Computed values

crystal, symmetry, case, measured, method, remark, maximum zone-center phonon frequency (no LO-TO splitting) [1/cm]
ordered ZnS0.4Se0.6, Imm2, +2.4% uniaxial deformation along [010], -, GGA-PBEsol, without LO-TO splitting, 318
CdGa4P4Te, R3m, -, -, PET-OMat-S+D3(BJ) (machine-learned potential), without LO-TO splitting, 367
LiYS2, I41/amd, ε_biax = -0.8% in the (001) plane, -, r²SCAN, without LO-TO splitting, 308
IrInO4, P21/c, -, -, GGA-PBEsol, without LO-TO splitting, 706
TiNiAl4, Amm2, -, -, GGA-PBEsol, without LO-TO splitting, 380
barium zincate, Cmcm, "+2% (010) biaxial strain, out-of-plane dimension fixed", -, GGA-PBEsol, without LO-TO splitting, 604
BN, Fmm2, +6.75% shear strain between [001] and [100], "unstrained BN (hexagonal, AA' stacking, P63/mmc): highest zone-centre phonon 1366 cm⁻¹ (Raman spectroscopy)", r2SCAN+rVV10, without LO-TO splitting, 1414
Sb5AlN3P3, P3m1, -, -, r²SCAN, without LO-TO splitting, 651
HfNi2Si2, I4/mmm, at 15 GPa, -, HSE, without LO-TO splitting, 569
silver indium selenide, R-3m, ε_biax = -1.5% in the (11-20) plane, "unstrained AgInSe2 (I-42d): highest zone-centre phonon 219 cm⁻¹ (single crystal, polarised far-infrared reflectivity at room temperature)", MACE-MPA-0 (machine-learned potential), without LO-TO splitting, 147
CaLiSn, I4/mmm, lattice parameters set to CaLiBi values, -, PET-OMAD-S (machine-learned potential), without LO-TO splitting, 336
SrIn2H2, P-3m1, -, -, GGA-PBEsol, without LO-TO splitting, 1197
PbZn4Se2Te3, R3m, lattice parameters set to CdZn4Se2Te3 values, -, r²SCAN, without LO-TO splitting, 242
Hf2N2Se, Immm, -, -, DFT-LDA, without LO-TO splitting, 683
WAlN2, P3m1, -, -, GGA-PBEsol, without LO-TO splitting, 766
CaSn3O4, P-62c, -, -, GGA-PBEsol, without LO-TO splitting, 647